crystal  space group  system  functional  remark  result  measured
Hf3Ni2Si3  Cmcm  -  r2SCAN meta-GGA  -  average DOS within approximately ±0.4 eV of the Fermi level 0.442 states/eV per atom  -
YAlGa2N4  I-4  -1.6% [001] uniaxial strain  mBJ  -  average electron effective mass 0.31 m0  -
NiCoB  Fmmm  -  revPBE  -  calculated bandgap 0.00 eV  -
In4Ga2N3As3  Cm  -  PET-MAD-S 1.6 (machine-learned potential)  -  E_form -0.10 eV atom⁻¹  -
ZrNbCN  P4/mmm  -  PET-OMat-S (machine-learned potential)  without LO-TO splitting  maximum zone-center phonon frequency (no LO-TO splitting) 551 cm^-1  -
ZnLa4HgSe8  I-4  +2% biaxial strain in the (001) plane  PET-OMat-S (machine-learned potential)  -  ΔE vs. the undeformed cell 4.797 meV/atom; mean biaxial stress (tension positive) 1.197 GPa  -
CaB12Si  P4/mmm  -  DFT (PBEsol)  -  cell volume per atom 10.0 Å³ per atom  -
Pb2STe  Pm  -  DFT (PBE)  -  harmonic average of the effective mass of holes over crystal directions 0.174 m0  -
beta-zinc metaphosphate  -  -  CHGNet 0.3.0 (machine-learned potential)  -  cell volume per atom 14.0 Å³ per atom  volume 13.17 Å³/atom (293 K, diffraction)
ReSeTe  P-6m2  -  MS2  -  calculated bandgap 0.00 eV  -
Sb2Te3 (antimony telluride)  -  freestanding sheet, +1.5% in-plane biaxial strain  DFT-LDA  -  EA 4.71 eV  -
Sb4S3Te3  C2/m  (001) in-plane biaxial strain of -2%  DFT-LDA  -  cell volume per atom 27.6 Å³ per atom  -
InGa2N3  Cm  -3% biaxial strain in the (001) plane  PET-OMat-S (machine-learned potential)  -  ΔE vs. the undeformed cell 25.28 meV/atom; mean biaxial stress (tension positive) -10.71 GPa  -
WSnMo2Te8  P3m1  -  rev-vdW-DF2  -  calculated bandgap 0.00 eV  -
CsCl-type cesium auride  -  -  r2SCAN meta-GGA  -  cell volume per atom 39.3 Å³ per atom  volume 38.60 Å³/atom (293 K, diffraction)
Al2SeS  -  freestanding sheet, +2% in-plane biaxial strain  DFT-LDA  -  min. optical phonon freq. at Γ (imag. as negative) 73.58 cm^-1  -
Ti2SiGe  C2/m  -  DFT (PBE)  -  min. optical phonon freq. at Γ (imag. as negative) 37.58 cm^-1  -
Gd3CoPd2Ga3  P-6  -  PBE+U  -  E_form -0.69 eV atom⁻¹  -
TiMoSi4  F222  -  DFT-LDA  -  average DOS within approximately ±0.2 eV of the Fermi level 0.369 states/eV per atom  -
CdHgSSe  R3m  -3% biaxial strain in the (0001) plane, other dimensions held  Stillinger-Weber (force field)  without LO-TO splitting  maximum zone-center phonon frequency (no LO-TO splitting) 362 cm^-1  -
TaMoS2Te2  P3m1  (0001) in-plane biaxial strain of +2.4%  RPBE  -  average DOS within approximately ±0.2 eV of the Fermi level 0.541 states/eV per atom  -
SnS2 (tin disulfide)  -  freestanding sheet, +1.5% in-plane biaxial strain  DFT (PBEsol)  -  min. optical phonon freq. at Γ (imag. as negative) 191.9 cm^-1  -
TlO4Cl  F-43m  -  DFT-LDA  -  average electron effective mass 0.75 m0  -
Cd2HgS2Se  P3m1  under biaxial strain of +1.6% in the (0001) plane, other dimensions fixed  DFT (PBE)  -  ⟨d_NN⟩ 2.620 angstrom; minimum first-shell distance around S 2.590 angstrom; longest S–X distance (X = first-shell neighbor) 2.619 angstrom  -
In2O3  C2/m  -  HSE06 hybrid DFT  -  calculated bandgap 2.52 eV  In2O3 (Ia-3): band gap 2.8 eV (indirect)
GeSb2STe3  R3m  -  HSE06 hybrid DFT  doubtful: the step to a band edge, which was taken from another method's bands, may not hold here  calculated bandgap 0.17 eV  -
Sr2HfTiO6  I4/m  -0.5% biaxial strain in the (001) plane  DFT (PBEsol)  doubtful  harmonic average of the effective mass of holes over crystal directions 1.815 m0  -
Sr2ScNbO6  P4/mmm  -  r2SCAN meta-GGA  -  cell volume per atom 13.4 Å³ per atom  -
NaSbO3  Pm-3m  -  vdW-DF2  doubtful: it includes the strain energy of another functional's geometry  relative total energy (Pnma phase taken as zero) 150.4 meV/atom  -
KO3Cl phase II  R3m  using the KO3Br cell parameters  DFT (PBEsol)  -  min. optical phonon freq. at Γ (imag. as negative) 87.51 cm^-1; ⟨ε_∞⟩ 2.448; polarization-averaged long-wavelength refractive index 1.565; refractive index difference n_e − n_o -0.127  unstrained KO3Cl (P21/m): size of the birefringence 0.115 (at 589 nm); unstrained KO3Cl (monoclinic, P21/m): refractive index 1.409 (at 589 nm, lower of two listed indices)
Y2InGaO6  P-6m2  -  MACE-MPA-0 (machine-learned potential)  -  min. optical phonon freq. at Γ (imag. as negative) 42.40 cm^-1  -
HfSiO4 (hafnium silicate)  P-3m1  -  HSE06 hybrid DFT  -  calculated smallest direct gap 5.335 eV  -